DFT results

1. monoclinic mercurous tungstate (C2/c, monoclinic): r²SCAN magnetic moment 0.00 μB per atom
2. cubic AuAgF6 (Ia-3, cubic), start: HSE06: GW (G0W0 from HSE06) theoretical band gap 2.03 eV
3. Ba2ZnTeO6 (Fm-3m): r²SCAN bulk modulus 133 GPa; vs observed: Ba2ZnTeO6 (12-layer polytype, R-3m): bulk modulus = 108 GPa (powder, synchrotron X-ray diffraction in a diamond anvil cell with neon)
4. orthorhombic ReLuO2N2 (Cmcm, orthorhombic): PBE density 7.36 g/cm³